crystal & symmetry & system & functional & remark & result & expt. \\
\hline
HfInSe2 & R3m & (11-20) surface, 7.2 Å film & MS0 & - & density of electronic states g(E) within roughly 0.2 eV on either side of the Fermi level 0.487 states/eV per atom & - \\
InGa3PAs3 & R3m & (11-20) surface, 6.1 Å film & HSE06 & - & calculated direct band gap 1.211 eV & - \\
Ta$_{5}$W$_{2}$CN$_{6}$ & P3m1 & - & r2SCAN+SOC & - & density of electronic states g(E) within roughly 0.4 eV on either side of the Fermi level 0.287 states/eV per atom & - \\
BaFeTeO$_{6}$ & P312 & neutral tellurium self-interstitial (Te$_\text{i}$), 27-atom cell, from the pure elements & SCAN+rVV10 & doubtful: it includes the strain energy of another functional's geometry & E$_{f}$ 3.20 eV & - \\
Ta$_{2}$RuCo$_{5}$ & Cmmm & niobium replacing tantalum (Nb$_\text{Ta}$), 1 in 8 & r2SCAN & - & substitutional energy 0.28 eV & - \\
Li$_{3}$YAs$_{2}$ & P$\bar{3}$m1 & - & PBEsol & - & formation energy per atom -1.02 eV/atom & - \\
Rb$_{2}$KRhCl$_{6}$ & P$\bar{3}$m1 & - & PET-OMat-S+D3(BJ) (machine-learned potential) & - & min. optical phonon freq. at Γ (imag. as negative) 36.28 cm⁻¹ & - \\
ordered Mg$_{0.75}$Cd$_{0.25}$Te & Pm$\bar{3}$m & - & PET-OMat-S (machine-learned potential) & - & incompressibility 45 GPa & - \\
SrCuInSe$_{3}$(001) surface & P2$_{1}$/m & 17.0 Å film & r2SCAN & - & electron affinity (EA) 4.51 eV & - \\
V$_{2}$Ru(0001) surface & P$\bar{3}$m1 & 13.3 Å film & HSE12s & - & work function φ 4.05 eV & - \\
Sc$_{3}$GaO & P6$_{3}$/mmc & neutral scandium vacancy defect (Vac$_\text{Sc}$), 30-atom cell & PBEsol & - & density of electronic states g(E) within roughly 0.4 eV on either side of the Fermi level 0.744 states/eV per atom & - \\
LaYIrGa(010) surface & Amm2 & 8.3 Å film & PBEsol & - & work function φ 2.86 eV & - \\
TiSi$_{4}$C$_{5}$ & Cm & neutral antisite carbon on the silicon sublattice (C$_\text{Si}$) (site 4 of 4), 30-atom cell & HSE06 & - & calculated widest band gap in the vicinity of the Fermi level 2.196 eV; calculated energy gap between occupied and unoccupied states 2.196 eV & - \\
Ta$_{4}$FePt & P4/mcc & - & PET-OMat-S (machine-learned potential) & - & min. optical phonon freq. at Γ (imag. as negative) 77.26 cm⁻¹ & - \\
NiCu$_{5}$Al$_{6}$(010) surface & Cmmm & 12.3 Å film & r2SCAN+rVV10 & - & surface formation energy 1.16 J/m^2 & - \\
Tl$_{3}$TeO$_{3}$F$_{3}$ & R3 & cadmium replacing thallium (Cd$_\text{Tl}$) (next to 3 F and 3 O), 1 in 9 & r2SCAN & - & substitutional energy -0.16 eV & - \\
Sc$_{5}$RuPd$_{4}$ & P4/mmm & - & HSE06 & - & density of electronic states g(E) within roughly 0.2 eV on either side of the Fermi level 0.419 states/eV per atom & - \\
Hf4C2AsSe & P-6m2 & (11-20) surface, 6.8 Å film & HSE06 & doubtful: it includes the strain energy of another functional's geometry & surface formation energy 2.27 J/m^2 & - \\
Sc$_{4}$GeCBi & P2$_{1}$/m & gold replacing bismuth (Au$_\text{Bi}$), 1 in 4 & rev-vdW-DF2 & doubtful: it includes the strain energy of another functional's geometry & substitutional energy -0.13 eV & - \\
MgZn$_{2}$O$_{3}$(010) surface & Cc & 4.8 Å film & r2SCAN & - & calculated E$_{gap}$ 2.30 eV & MgZn2O3 (alloy, P63mc): band gap = 3.99 eV (film, optical transmission) \\
CaYS$_{2}$ & R$\bar{3}$m & - & PBEsol & - & density of electronic states g(E) within roughly 0.4 eV on either side of the Fermi level 0.326 states/eV per atom & - \\
MnFe3Si4 & R3 & Ge substituting for Si (next to 6 Fe, 1 Mn and 6 Si), 1 in 16 & PBEsol & - & substitutional energy 1.02 eV & - \\
ScSiSe$_{3}$ & R$\bar{3}$ & free-standing 2D crystal, 1 layer & r2SCAN+D3(BJ) & - & average nearest-neighbor distance 2.367 Å; separation of the outermost nuclei along the surface normal 3.435 Å; a 6.485 Å & - \\
β-zinc molybdate & - & vanadium replacing zinc, 1 in 4 & PBEsol & - & total magnetization of the cell 3 μ_B; maximum atom-resolved spin moment 1.506 μ_B & - \\
CoCu$_{2}$ & P$\bar{6}$m2 & - & PET-OMat-S (machine-learned potential) & - & min. optical phonon freq. at Γ (imag. as negative) 54.29 cm⁻¹ & - \\
Y$_{2}$CoZn(110) surface & Fm$\bar{3}$m & 12.0 Å film & SCAN+rVV10 & - & work function φ 3.45 eV & - \\
BaSrIn & - & (110) thin film, about 14 Å thick & TASK & - & work function φ 2.35 eV & - \\
Hf$_{3}$TaNi$_{2}$(110) surface & Fmm2 & 6.6 Å film & BEEF-vdW & - & work function φ 4.02 eV & - \\
Hf5SnSb2 & I4/mcm & (101) surface, 10.0 Å film & vdW-DF-C09 & - & density of electronic states g(E) within roughly 0.2 eV on either side of the Fermi level 0.850 states/eV per atom & - \\
FeCoNi & Pnma & - & PET-OMat-S (machine-learned potential) & - & min. optical phonon freq. at Γ (imag. as negative) 123.1 cm⁻¹ & - \\
Ti$_{3}$NTe & Cmcm & bismuth replacing titanium (Bi$_\text{Ti}$) (site 2 of 2), 1 in 18 & optB88-vdW & - & density of electronic states g(E) within roughly 0.4 eV on either side of the Fermi level 0.667 states/eV per atom & - \\
LaPtBN & P4/nmm & - & AM05 & - & density of electronic states g(E) within roughly 0.4 eV on either side of the Fermi level 0.315 states/eV per atom & - \\